DFT (PBEsol) predicts that In2Ga4P3As3 (space group #1) has a formation energy of -0.3 eV atom⁻¹.
DFT (PBEsol) predicts that Se_I (site 1 of 2) in thallium lead iodide (space group #63) (16.7% Se doping) has a unit-cell parameter a of 4.421 Å, a b-axis length of 14.91 Å, a c lattice constant of 11.26 Å, a mean distance between the dopant and its 4 nearest neighbours of 2.914 Å and a ΔV_atom/V_atom of -6.413 %.
DFT (PBEsol) gives molybdenum monocarbide (space group #216) a unit-cell parameter a of 4.640 Å, a density of 7.178 g/cm³, a mean distance to the closest neighbouring atom of 2.009 Å and a minimum distance between any two atoms of 2.009 Å. As measured, MoC (phase not stated) has a density of 9.15 g/cm³ (298 K).
r2SCAN meta-GGA gives a sheet of bulk Janus 3R-MoSSe (3-layer-thick film) (remark: doubtful) an EA of 5.6 eV.
DFT (PBEsol) gives the (110) germanium-I surface (8.0 Å thick hydrogen-passivated film) an IP of 4.4 eV.
DFT (PBEsol) gives the (100) PtNiGeSi surface (space group #31) (thickness t = 5.2 Å) an electronic DOS in a window of about ±0.2 eV centered on the Fermi energy of 0.457 states/eV per atom.
DFT (PBEsol) gives Si_C (site 1 of 2) in HfMoC (space group #157) (1 out of 9) a unit-cell parameter a of 5.513 Å, a c lattice constant of 4.860 Å, a mean distance between the dopant and its 6 nearest neighbours of 2.614 Å and a ΔV_atom/V_atom of 3.548 %.
HSE06 hybrid DFT predicts that the (010) surface of Li2AgCl3 (space group Immm) (5.2 Å film) has a calculated VBM–CBM gap of 4.7 eV.
RPBE predicts that ZnSiN2 (space group P3m1) (remark: doubtful: it includes the strain energy of another functional's geometry) has a formation energy of -0.4 eV atom⁻¹.
PBE+D3(BJ) gives the (11-20) Mg2ZnSTe2 surface (space group #156) (thickness t = 6.5 Å) an EA of 3.4 eV.
PBE+D3(BJ) predicts that a sheet of Bi2Sb4Se6Te3 (space group #12) (2-layer-thick film) has an EA of 4.7 eV.
DFT-LDA gives the (010) surface of Pt3Se4Te2 (space group C2/m) (5.8 Å film) (remark: doubtful: it includes the strain energy of another functional's geometry) a γ_surf of 1.0 J/m2.
DFT (PBEsol) gives the (100) calcium manganite surface (space group #62) (thickness t = 5.3 Å) (remark: not the ground state) a calculated VBM–CBM gap of 0.8 eV. Experimentally, bulk CaMnO3 (Pnma) has an optical gap of 1.55 eV (at room temperature, from the onset of optical conductivity).
DFT-LDA predicts that the (10-10) wurtzite cadmium telluride surface (thickness t = 16.2 Å) has an EA of 4.6 eV. In the lab, CdTe (F-43m) shows an electron affinity of 4.28 eV (p-type).
DFT (PBEsol) gives the (010) TiMo surface (space group #65) (thickness t = 18.4 Å) a vacuum work function of 4.8 eV.
r2SCAN meta-GGA predicts that the (001) surface of scheelite-type NaO4I (space group I41/a) (8.5 Å film) has an IP of 8.7 eV.
PET-MAD-S 1.6 (machine-learned potential) gives Hg5SSe4 (space group #160) a lowest q = 0 optical phonon frequency ν_opt (minus sign if imaginary) of 16.55 cm⁻¹.
DFT (PBE) gives ZrTi3Si4 (space group Pm) (under -2.4% of biaxial strain in the (100) plane (on the ordered crystal's own axes)) a unit-cell parameter a of 5.168 Å, a b-axis length of 3.599 Å and a c lattice constant of 6.514 Å.
DFT (PBEsol) predicts that ScInGaAlO6 (space group #146) has a density of 5.520 g/cm³, a mean distance to the closest neighbouring atom of 1.965 Å, a unit-cell parameter a of 5.169 Å, a c lattice constant of 13.75 Å, a mean bond length at the In site for 6-fold coordination of 2.186 Å and a mean bond length at the Ga site for 6-fold coordination of 2.039 Å.
WC gives a sheet of Si3H (outermost H replaced by Br) an IP of 5.2 eV.
TPSS gives the (100) BiCuSeO surface (space group #129) (thickness t = 9.7 Å) a calculated VBM–CBM gap of 0.0 eV. Measurements on bulk BiCuSeO (P4/nmm) find a band gap of 0.82 eV (powder, infrared diffuse reflectance).
PET-OMat-S (machine-learned potential) gives Au4As5P (space group #8) a formation energy of 0.0 eV atom⁻¹.
DFT (PBE) gives the (110) surface of Heusler TiRu2Al (space group Fm-3m) (17.0 Å film) (remark: doubtful: it includes the strain energy of another functional's geometry) a γ_surf of 2.4 J/m2.
WC predicts that hcp aluminum has an electronic DOS in a window of about ±0.4 eV centered on the Fermi energy of 0.406 states/eV per atom.
r2SCAN meta-GGA predicts that the (110) zinc-blende aluminum arsenide surface (space group #216) (thickness t = 6.0 Å) has an EA of 5.0 eV. In the lab, AlAs (zincblende, F-43m) shows an electron affinity of 3.5 eV (298 K).
DFT (PBE) gives the (001) palladium monosilicide surface (space group #129) (thickness t = 5.0 Å) (remark: doubtful) an electronic DOS in a window of about ±0.2 eV centered on the Fermi energy of 0.280 states/eV per atom.
HSE06 hybrid DFT gives GdErV2O8 (space group #119) a calculated VBM–CBM gap of 0.0 eV.
r2SCAN meta-GGA predicts that the (001) TiTa2N3 surface (space group #139) (thickness t = 19.5 Å) has an electronic DOS in a window of about ±0.2 eV centered on the Fermi energy of 0.416 states/eV per atom.
DFT-LDA predicts that ilmenite-type MgGeO3 (space group R-3) has a calculated VBM–CBM gap of 3.5 eV. In experiments on MgGeO3 (Pbca), the optical gap is 5.68 eV (polycrystal, 295 K, diffuse reflectance).
DFT (PBEsol) gives ZrCuSiAs (space group #129) an electronic DOS in a window of about ±0.2 eV centered on the Fermi energy of 0.179 states/eV per atom.
DFT (PBE) predicts that the (100) Au3In surface (space group #59) (thickness t = 7.1 Å) has a vacuum work function of 4.8 eV.
HSE06 hybrid DFT predicts that MnSTe (space group #29) has a magnetization M of 0.3 μB/atom.